DFT-HSE06 gives the strontium lanthanum cobalt oxide Sr₂LaCoO₅ [Pmma] a V/N of 14 Å³/atom.
r²SCAN+rVV10 gives the cobalt titanium tungsten sulfide CoTiW₂S₆ [P6₃/mcm] a V/N of 16 Å³/atom.
DFT-r2SCAN predicts that the manganese aluminum carbide Mn₂AlC [P6₃/mmc] has a V/N of 11 Å³/atom.
DFT-r2SCAN gives Mn3FeIr2 [Imma] a V/N of 13 Å³/atom.
DFT-r2SCAN predicts that Co3Cu5 [P4/nmm] has a V/N of 11 Å³/atom.
DFT-r2SCAN predicts that GeO₃Y [P2₁/c] has a V/N of 16 Å³/atom.
r²SCAN+rVV10 predicts that the cadmium molybdenum telluride CdMoTe₂ [Cm] has a V/N of 30 Å³/atom.
Experiment gives MnSiO3 (P21/c) a volume of 11.39 Å³/atom (diffraction). r²SCAN+U gives manganese metasilicate [P2₁/c] a V/N of 12 Å³/atom.
DFT-r2SCAN predicts that RbBa3SrFe4TaO13 [P63mc] has a V/N of 15 Å³/atom.
r²SCAN+rVV10 gives S₂Sc₂Se [C2/c] a V/N of 22 Å³/atom.
r²SCAN+rVV10 gives AlCrFO₄ [P4₁2₁2] a V/N of 13 Å³/atom.
DFT-HSE06 gives Cr2Ti3SiO10 [C2] a V/N of 12 Å³/atom.
r²SCAN+U predicts that YCr2Mo5O12 [R3] has a V/N of 12 Å³/atom.
DFT-r2SCAN predicts that the Ba-Hf-Ag compound BaHfAg₄ [P6/mmm] has a V/N of 24 Å³/atom.
DFT-r2SCAN predicts that Ni3Si2 [P21/m] has a V/N of 11 Å³/atom.
DFT-r2SCAN predicts that the Cs-Li-In-Sn compound Cs₄LiInSn₃ [P1] has a V/N of 52 Å³/atom.
DFT-r2SCAN gives the W-Ni-Ru compound WNiRu [Ama2] a V/N of 13 Å³/atom.
r²SCAN+rVV10 predicts that the indium telluride InTe₂ [Pmma] has a V/N of 35 Å³/atom.
r²SCAN+rVV10 predicts that Cl₇SbZn [P-1] has a V/N of 25 Å³/atom.
DFT-r2SCAN gives the Ti-Ta-Cr compound TiTaCr [P4/nmm] a V/N of 16 Å³/atom.
r²SCAN+U gives CdFeMg₂O₂₄Sb₈ [Pmmm] a V/N of 12 Å³/atom.
DFT-r2SCAN predicts that Ge₂N₄V [P6₃/mmc] has a V/N of 11 Å³/atom.
DFT-r2SCAN predicts that CuGaO [C2/m] has a V/N of 11 Å³/atom.
DFT-r2SCAN gives Cs2GeSi [C2/c] a V/N of 40 Å³/atom.
When GeS2 (I-42d) is measured, the volume is 22.88 Å³/atom (diffraction). r²SCAN+rVV10 gives GeS2 [Pmc21] a V/N of 23 Å³/atom.
r²SCAN+U predicts that the cobalt vanadium oxide CoVO₃ [P-1] has a V/N of 10 Å³/atom.
r²SCAN+rVV10 predicts that Ag₂HfO₅Si [P2₁/c] has a V/N of 13 Å³/atom.
DFT-r2SCAN gives the Na-Mg-Pb compound Na₂Mg₃Pb₂ [Ibam] a V/N of 26 Å³/atom.
DFT-r2SCAN predicts that the manganese iron boride MnFe₃B₃ [Pnma] has a V/N of 9 Å³/atom.
r²SCAN+rVV10 gives CuRuS3 [R-3c] a V/N of 16 Å³/atom.
r²SCAN+U predicts that the calcium nickel scandium oxide CaNiScO₄ [P-1] has a V/N of 11 Å³/atom.
r²SCAN+rVV10 gives CrN₄P₂ [P2/c] a V/N of 15 Å³/atom.